{"formula": "CeAgI6", "sg": "P-1", "xc": "HSE06", "calculated bandgap energy [eV]": 0.47}
{"formula": "Bi₆MnSe₁₀", "sg": "R3̄m", "xc": "r²SCAN+rVV10", "6s orbital population per Bi atom (occupied states)": 2.0, "occupied Bi 6s band centre relative to the VBM [eV]": -10.53, "6p orbital population per Bi atom (occupied states)": 2.3, "3d orbital population per Mn atom (occupied states)": 5.3, "occupied Mn 3d band centre relative to the VBM [eV]": -3.14, "4p orbital population per Se atom (occupied states)": 4.6}
{"formula": "Sc2Mg3Ag2", "sg": "C2/m", "xc": "r²SCAN", "shortest Mg–Ag bond length [Å]": 2.68, "shortest Sc–Ag bond length [Å]": 2.91}
{"formula": "La₂Fe₂O₇", "sg": "Fd3̄m", "xc": "r²SCAN+U", "interband ε_2 at 0.5 eV": 7.4, "interband ε_2 at 0.75 eV": 10, "interband ε_2 at 1 eV": 11, "interband ε_2 at 1.25 eV": 5.3, "interband ε_2 at 1.5 eV": 3.0, "interband ε_2 at 2 eV": 2.2}
{"formula": "Sc₆Fe₂Rh", "sg": "Immm", "xc": "r²SCAN", "density of states at the Fermi energy [per eV per atom]": 0.85}
{"formula": "Cs₄FeO₃", "sg": "P1̄", "xc": "r²SCAN+U+rVV10", "energy separation to the next valence band of the same spin [eV]": 0.01}
{"formula": "Hf₂Co₇", "sg": "Fmmm", "xc": "r²SCAN", "plasma energy ħω_p [eV]": 3.32, "rms electron group velocity at E_F [×10⁵ m/s]": 2.43, "product of resistivity and mean free path [×10⁻¹⁶ Ω m²]": 13.8, "ħω_p,min [eV]": 2.47, "plasma frequency along the direction where it is highest [eV]": 3.80, "ρ_0λ along the best axis [×10⁻¹⁶ Ω m²]": 11.5}
{"formula": "LiSr₂AtO₆", "sg": "C2/m", "xc": "HSE06", "calculated minimum direct energy gap [eV]": 2.82, "calculated E_gap with SO coupling [eV]": 2.85, "calculated SOC-corrected minimum direct gap [eV]": 2.88}
{"formula": "NaAg2YCl6", "sg": "R3", "xc": "r²SCAN+rVV10", "m_n* parallel to the (001) plane [m₀]": 0.44, "effective electron mass in the c direction [m₀]": 0.48}
{"formula": "BaCaZn₃", "sg": "Cmcm", "xc": "r²SCAN", "mean net atomic charge of Ba from Bader analysis [e]": 1.16, "mean net atomic charge of Ca from Bader analysis [e]": 1.31, "mean net atomic charge of Zn from Bader analysis [e]": -0.82}
{"formula": "RbOsCl₆", "sg": "R3̄m", "xc": "r²SCAN+rVV10", "average on-site plus induced spin moment μ_s per Os [Bohr magnetons]": 3}
{"formula": "SrCa₄Te₅", "sg": "I4/mmm", "xc": "r²SCAN+rVV10", "formation energy per atom [eV/atom]": -1.94}
{"formula": "Rb₃Co₂Br₈", "sg": "R3̄m", "xc": "r²SCAN+U+rVV10", "4p orbital population per Rb atom (occupied states)": 6.0, "Rb 4p-band center vs. E_F (occupied states) [eV]": -9.48, "3d orbital population per Co atom (occupied states)": 7.3, "Co 3d-band center vs. E_F (occupied states) [eV]": -3.19, "4p orbital population per Br atom (occupied states)": 5.6, "Br 4p-band center vs. E_F (occupied states) [eV]": -1.49}
{"formula": "orthorhombic antiperovskite Ba₃GeO", "xc": "HSE06", "calculated minimum direct energy gap [eV]": 0.59, "calculated E_gap with SO coupling [eV]": 0.59, "measured": "optical gap 0.58 eV (at an unstated temperature, by diffuse reflectance, on a polycrystal), band gap 0.58 eV (orthorhombic inverse perovskite, ceramic, 300 K, diffuse reflectance)"}
{"formula": "Pd₇Pt₂Bi₂", "sg": "Imm2", "xc": "r²SCAN", "density of states at the Fermi energy [per eV per atom]": 0.73}
{"formula": "NaSc₄F₁₂", "sg": "I4/mmm", "xc": "r²SCAN", "3d orbital population per Sc atom (occupied states)": 1.1, "Sc 3d-band center vs. E_F (occupied states) [eV]": -7.93, "2p orbital population per F atom (occupied states)": 5.6, "F 2p-band center vs. E_F (occupied states) [eV]": -8.79}
{"formula": "Sc₂MnFe₃", "sg": "P6₃/mmc", "xc": "r²SCAN", "absolute value of eQV_zz/h at the manganese nucleus [MHz]": 25.2, "highest nuclear quadrupole resonance frequency of manganese [MHz]": 7.56, "V_zz(Fe) [×10²¹ V/m²]": -5.02, "quadrupole asymmetry parameter for iron": 0.59}
{"formula": "C10H12N2O6SZn", "sg": "C2/c", "xc": "r²SCAN+rVV10", "2p orbital population per N atom (occupied states)": 3.6, "occupied N 2p band centre relative to the VBM [eV]": -4.22, "1s orbital population per H atom (occupied states)": 0.6, "occupied H 1s band centre relative to the VBM [eV]": -5.95, "3d orbital population per Zn atom (occupied states)": 10, "occupied Zn 3d band centre relative to the VBM [eV]": -3.86}
{"formula": "Hf₂ZrNiPd₃As₄", "sg": "Pm", "xc": "r²SCAN", "plasma energy ħω_p [eV]": 0.97, "rms electron group velocity at E_F [×10⁵ m/s]": 2.75, "product of resistivity and mean free path [×10⁻¹⁶ Ω m²]": 153, "ħω_p,min [eV]": 0.71, "plasma frequency along the direction where it is highest [eV]": 1.10, "ρ_0λ along the best axis [×10⁻¹⁶ Ω m²]": 105}
{"formula": "TlHfSe₂F", "sg": "P2₁/m", "xc": "r²SCAN+rVV10 shifted to the HSE06 gap", "calculated onset–gap separation (E_onset − E_gap) [eV]": 0.05, "direct absorption edge (α = 10 μm⁻¹) [eV]": 2.42, "coefficient of direct absorption for 589 nm light [per μm]": 1.4, "theoretical maximum power conversion efficiency of a 0.5 μm thick solar cell from direct absorption [%]": 22.0}
{"formula": "Ti3Nb2Ge4", "sg": "Pnma", "xc": "r²SCAN", "3d orbital population per Ti atom (occupied states)": 3.0, "Ti 3d-band center vs. E_F (occupied states) [eV]": -1.98, "4d orbital population per Nb atom (occupied states)": 4.3, "Nb 4d-band center vs. E_F (occupied states) [eV]": -2.45, "4s orbital population per Ge atom (occupied states)": 1.3, "Ge 4s-band center vs. E_F (occupied states) [eV]": -9.53}
{"formula": "Sr₃Mg₇Ge₄", "sg": "C2/m", "xc": "r²SCAN", "remark": "metallic, and in good metals electrons carry most of the heat", "B/G": 1.26, "longitudinal wave velocity [km/s]": 5.12, "shear wave velocity [km/s]": 3.18, "mean sound speed [km/s]": 3.50, "θ_D [K]": 361, "κ_L,min [W/(m K)]": 0.76}
{"formula": "Ir₂CrAl", "sg": "I4/mmm", "xc": "r²SCAN", "mean net atomic charge of Ir from Bader analysis [e]": -1.62, "mean net atomic charge of Cr from Bader analysis [e]": 1.08, "mean net atomic charge of Al from Bader analysis [e]": 2.17}
{"formula": "C₆H₁₀MnN₈O", "sg": "P1̄", "xc": "r²SCAN+rVV10", "in-plane m_h* [m₀]": 2.1, "hole DOS mass m_dh [m₀]": 3.9, "N_V (300 K) [cm⁻³]": 2e+20, "energy separation to the next valence band of the same spin [eV]": 0.20, "energy distance to the opposite-spin VBM [eV]": 0.12}